## cubic perovskite RbZnF3 (space group Pm-3m)
PBE results
lattice constant a: 4.191 Å
density: 4.687 g/cm³
mean distance to the nearest neighbour: 2.269 Å
mean distance from Rb to its 12 nearest neighbours: 2.964 Å
experimental value: a = 4.122 Å

## hexagonal AlAg (space group No. 187)
PBE results
lattice constant a: 2.980 Å
lattice constant c: 4.405 Å
density: 6.608 g/cm³
mean distance to the nearest neighbour: 2.795 Å
shortest distance between two atoms: 2.795 Å

## orthorhombic ordered LuAlGe₀.₅Si₀.₅ (space group No. 44)
PBEsol results
lattice constant a: 3.957 Å
lattice constant b: 3.983 Å
lattice constant c: 14.65 Å
density: 7.255 g/cm³
mean distance to the nearest neighbour: 2.583 Å
shortest distance between two atoms: 2.353 Å

## WC-type NbN (space group P-6m2), under -0.5% of biaxial strain in the (0001) plane
PBE results
lattice constant a: 2.945 Å
lattice constant c: 2.888 Å
experimental value: unstrained NbN (WC type, P-6m2): a = 2.95 Å (Nb-rich limit of homogeneity range)

## tetragonal CuNiCoMo (space group No. 119)
PBE results
lattice constant a: 3.589 Å
lattice constant c: 7.515 Å
density: 9.505 g/cm³
mean distance to the nearest neighbour: 2.538 Å
shortest distance between two atoms: 2.538 Å

## orthorhombic caesium perrhenate (space group No. 70), substitutional tungsten impurity at the rhenium site, 1 in every 4 substituted
PBEsol results
remark: doubtful
lattice constant a: 8.361 Å
lattice constant b: 8.389 Å
mean distance from the doped site to its 4 nearest neighbours: 1.793 Å

## tetragonal Ge₂SiN₄ (space group No. 122), substitutional aluminum impurity at the germanium site, 1 in every 8 substituted
PBE results
lattice constant a: 6.793 Å
lattice constant c: 6.657 Å
mean distance from the doped site to its 4 nearest neighbours: 1.877 Å
change in volume per atom: 0.156 %

## orthorhombic TaHfSi (space group No. 69), substitutional tin impurity at the tantalum site, 1 in every 12 substituted
PBE results
lattice constant a: 5.158 Å
lattice constant b: 8.926 Å
lattice constant c: 9.089 Å
mean distance from the doped site to its 15 nearest neighbours: 3.147 Å
change in volume per atom: 0.870 %

## trigonal MoWCSi (space group No. 156)
r²SCAN results
lattice constant a: 2.987 Å
lattice constant c: 6.499 Å

## cubic GaCr₃ (space group No. 223), substitutional silicon impurity at the gallium site, 1 in every 8 substituted
PBEsol results
lattice constant a: 4.524 Å
mean distance from the doped site to its 12 nearest neighbours: 2.505 Å
change in volume per atom: -0.634 %

## rock-salt titanium(III) nitride
PBEsol results
lattice constant a: 4.210 Å
density: 5.506 g/cm³
mean distance to the nearest neighbour: 2.105 Å
shortest distance between two atoms: 2.105 Å
experimental value: a = 4.23 Å, density 5.4 g/cm³ (cubic, 293 K)

## hexagonal Ir₃LaGe₂ (space group No. 191)
r²SCAN results
lattice constant a: 5.687 Å
lattice constant c: 3.792 Å

## monoclinic Ga₂InAs₃ (space group No. 4), substitutional germanium impurity at the gallium site (site 1 of 2), 1 in every 8 substituted
PBEsol results
lattice constant a: 4.140 Å
lattice constant b: 6.727 Å
lattice constant c: 10.89 Å
mean distance from the doped site to its 4 nearest neighbours: 2.512 Å
change in volume per atom: 0.682 %

## rhombohedral Mo₂CB (space group No. 166)
LDA results
lattice constant a: 3.105 Å
lattice constant c: 15.06 Å

## Y2ScAlN4 (space group R-3m), C substituting for N (next to 3 Al and 3 Y), 1 in 16
PBE results
lattice constant a: 3.302 Å
lattice constant c: 31.67 Å
mean distance from the doped site to its 6 nearest neighbours: 2.336 Å
change in volume per atom: 0.865 %

## antifluorite dimagnesium germanide, substitutional indium impurity at the magnesium site, 1 in every 16 substituted
PBE results
lattice constant a: 6.446 Å
mean distance from the doped site to its 4 nearest neighbours: 2.836 Å
change in volume per atom: 1.224 %

## GaBAs2 (space group P-4m2)
PBE results
lattice constant a: 3.696 Å
lattice constant c: 5.443 Å

## orthorhombic Co₂Pd₄Si₃ (space group No. 38)
PBEsol results
lattice constant a: 3.582 Å
lattice constant b: 10.32 Å
lattice constant c: 6.242 Å
density: 9.037 g/cm³
mean distance to the nearest neighbour: 2.338 Å
shortest distance between two atoms: 2.261 Å

## tetragonal TlS (space group I4/mcm), Zn substituting for Tl (10-fold site), 1 in 16
r²SCAN results
lattice constant a: 7.799 Å
lattice constant c: 6.877 Å
mean distance from the doped site to its 10 nearest neighbours: 3.292 Å
change in volume per atom: -2.295 %

## GaAlB2N4 (space group Cm)
PBEsol results
lattice constant a: 10.51 Å
lattice constant b: 2.827 Å
lattice constant c: 5.015 Å
density: 4.380 g/cm³
mean distance to the nearest neighbour: 1.666 Å
β of the conventional cell: 117.5 °

## cubic Rb₄GeS₄ (space group No. 215)
PBEsol results
lattice constant a: 6.563 Å
density: 3.189 g/cm³
mean distance to the nearest neighbour: 2.692 Å
mean distance from Ge to its 4 nearest neighbours: 2.246 Å

## CSi3 (space group P3m1), under -0.5% of biaxial strain in the (0001) plane
PBEsol results
lattice constant a: 3.369 Å
lattice constant c: 11.78 Å

## trigonal WTaSe₂Te₂ (space group No. 156)
rev-vdW-DF2 results
lattice constant a: 3.493 Å
lattice constant c: 13.55 Å

## In4AsP3 (space group P-43m), Sn substituting for P, 1 in 12
PBE results
lattice constant a: 6.058 Å
mean distance from the doped site to its 4 nearest neighbours: 2.773 Å
change in volume per atom: 2.211 %

## cubic Al₂NiFe (space group No. 225)
PBE results
lattice constant a: 5.750 Å
density: 5.887 g/cm³
mean distance to the nearest neighbour: 2.490 Å
mean distance from Ni to its 8 nearest neighbours: 2.490 Å

## trigonal InAgAu₃ (space group No. 156)
PBE results
lattice constant a: 4.601 Å
lattice constant c: 5.736 Å

## trigonal ordered Ge₀.₈₇₅Si₀.₁₂₅ (space group No. 156)
PBE results
lattice constant a: 4.042 Å
lattice constant c: 13.25 Å

## CuPt-ordered In₀.₅Ga₀.₅Sb
PBEsol results
lattice constant a: 4.465 Å
lattice constant c: 21.98 Å

## InCu3O2 (space group R-3m), N substituting for O, 1 in 8
PBEsol results
lattice constant a: 5.715 Å
lattice constant c: 9.669 Å
mean distance from the doped site to its 3 nearest neighbours: 1.816 Å
change in volume per atom: -1.573 %

## In6As5P (space group Cm)
PBE results
lattice constant a: 7.529 Å
lattice constant b: 13.04 Å
lattice constant c: 7.531 Å
density: 5.213 g/cm³
mean distance to the nearest neighbour: 2.640 Å
β of the conventional cell: 109.5 °

## WC-type molybdenum monocarbide, substitutional niobium impurity at the molybdenum site, 1 in every 18 substituted
PBEsol results
lattice constant a: 2.898 Å
lattice constant c: 2.813 Å
mean distance from the doped site to its 6 nearest neighbours: 2.219 Å
change in volume per atom: 0.607 %

## rock-salt calcium monosulfide (space group No. 225)
PBEsol results
lattice constant a: 5.639 Å
density: 2.672 g/cm³
mean distance to the nearest neighbour: 2.819 Å
shortest distance between two atoms: 2.819 Å
experimental value: a = 5.69 Å (diffraction), density 2.58 g/cm³ (oldhamite, cubic)